DFT results

- (0 0 1)-oriented Si2 Ta1 surface (I4/mmm), film thickness 12.2 Å: PBEsol work function Φ 4.20 eV [experimental value: Si2 Ta1 (P6222): work function = 4.71 eV (298 K)]
- NbSi2C3 (P3m1), neutral Si vacancy (site 2 of 2), 24-atom cell, from the pure elements: r2SCAN energy of formation 5.04 eV
- MgZnTe2 (R3m): HSEsol calculated E$_{gap}$ 2.17 eV
- (0 0 1)-oriented O4 Ti1 Zr1 surface (C2/m), film thickness 6.5 Å: PBEsol calculated E$_{gap}$ 3.62 eV [experimental value: bulk O4 Ti1 Zr1 (alloy, Pbcn): band gap = 3.65 eV (diffuse reflectance at room temperature)]
- Cd1 Mg1 O6 Sn2 (Pmc2$_1$): r2SCAN calculated E$_{gap}$ 1.88 eV
- C2 Si1 Zr1 (P6$_3$mc): PBEsol electron effective mass m* 0.46 mₑ
- Al1 Ga1 In3 N5 (Cm): vdW-DF-C09 calculated E$_{gap}$ 0.41 eV
- Bi2 In1 Sb1 Te6 (Pm), isolated sheet, thickness of 2 layers: MACE-MPA-0+D3(BJ) (machine-learned potential) cleavage energy 0.48 J/m2